DFT results

Within GGA-PBE, Ca2ZnN2 (I4/mmm) (remark: without LO-TO splitting) is found to have a top zone-centre optical mode of 657 1/cm.

BaCdOS (Cmcm) (on the lattice of BaZnOS) was studied in r²SCAN (remark: without LO-TO splitting), where its top zone-centre optical mode equals 602 1/cm.

rutile GeO2 (P42/mnm) (-0.75% uniaxial strain along [110]) was studied in rigid-ion Morse (force field) (remark: without LO-TO splitting), where its top zone-centre optical mode equals 982 1/cm. In the lab, unstrained GeO2 (rutile-type, P42/mnm) shows a highest zone-centre phonon of 873 cm⁻¹ (300 K, micro-Raman spectroscopy).

NiAs-type SnCu (P63/mmc) was studied in LDA (remark: without LO-TO splitting), where its top zone-centre optical mode equals 259 1/cm.

Within PET-MAD-S 1.6 (machine-learned potential), CsPbF₂I (Pmmm, No. 47) (remark: without LO-TO splitting) is found to have a top zone-centre optical mode of 277 1/cm.

Within rigid-ion Morse (force field), SrAl₂TiO₆ (strontium aluminum titanium oxide) (R32, No. 155) (remark: without LO-TO splitting) is found to have a top zone-centre optical mode of 868 1/cm.

Within GFN1-xTB (tight binding), γ-copper monochloride (+4.5% [110] uniaxial strain) (remark: without LO-TO splitting) is found to have a top zone-centre optical mode of 219 1/cm. In the lab, unstrained CuCl (F-43m) shows a highest zone-centre phonon of 166 cm⁻¹ (4.2 K, inelastic neutron scattering).

MgZnO₂ (magnesium zinc oxide) (P3m1, No. 156) (-1.6% [0001] uniaxial strain) was studied in GGA-PBE (remark: without LO-TO splitting), where its top zone-centre optical mode equals 517 1/cm.